NbTaLi2O6 (No. 146), 10 GPa by revPBE (remark: doubtful) → electron effective mass m* 3.44 m_0
Cs2PdC2 (P-3m1) by r2SCAN meta-GGA → volume 29.6 Å^3/atom [measured: volume = 29.02 Å³/atom (diffraction)]
CuAsF4 (No. 65), 9 GPa by DFT (PBEsol) → cell length a 6.479 Å, lattice parameter b 6.613 Å, c 3.379 Å, density 4.920 g/cm^3, average nearest-neighbor distance ⟨dNN⟩ 1.991 Å, distance from arsenic to the closest atom in its first coordination shell 1.971 Å
Ga2YLaO6 (No. 123) by DFT (PBE) → density 6.603 g/cm^3, average nearest-neighbor distance ⟨dNN⟩ 2.096 Å, cell length a 5.486 Å, c 3.871 Å, mean bond length between the Ga site and its 6 nearest neighbours 1.938 Å
PbGe (No. 216) by WC → electronic density of states near the Fermi level (within about 0.2 eV) 0.176 states/eV per atom, average band velocity magnitude at EF 8.396 10⁵ m/s
Zr3HfO8 (P-4m2) by GW (G₀W₀@PBE) → calculated band-gap energy 5.68 eV
Si6C4SnGe (No. 1), (001)-plane biaxial strain: +0.5% by DFT (PBEsol) (remark: doubtful: it relaxed to a cell whose proportions differ from the given one's by over 8%) → electronic density of states near the Fermi level (within about 0.4 eV) 0.204 states/eV per atom, strain-induced change in total energy 0.578 meV/atom, average of the two in-plane principal stresses (tension taken as positive) 1.337 GPa
In2GaAs3 (Imm2) by PET-OMat-S (machine-learned potential) → bulk modulus K 53 GPa
TiPbBr6, nanosheet, +1.6% uniaxial strain along the shortest lattice vector by GLLB-SC → harmonic mean of the directional hole effective masses 1.184 m_0
ordered Hf0.5Zr0.5O2 (No. 115) by PET-OMat-S (machine-learned potential) → lowest Γ-point phonon frequency excluding acoustic modes (imaginary reported as negative) 73.44 1/cm
cubic cesium lead bromide, (111)-plane biaxial strain: -1% by DFT (PBE) → calculated Eg^dir 1.683 eV
TiNb3Ru4 (P4/mmm) by AM05 → electronic density of states near the Fermi level (within about 0.2 eV) 1.130 states/eV per atom
LaMg (Pm-3m), on the lattice of LaZn by r2SCAN meta-GGA → electronic density of states near the Fermi level (within about 0.2 eV) 0.827 states/eV per atom, average band velocity magnitude at EF 4.757 10⁵ m/s
Ru2CrLi (No. 225), (001)-plane biaxial strain: -0.5% by DFT (PBE) → lowest Γ-point phonon frequency excluding acoustic modes (imaginary reported as negative) 104.5 1/cm
HgHF (No. 216) by PBE+rVV10L → volume 13.8 Å^3/atom
ordered Ge0.9Si0.1 (No. 119), (001)-plane biaxial strain: -1.2% by Tersoff (force field) → volume 22.0 Å^3/atom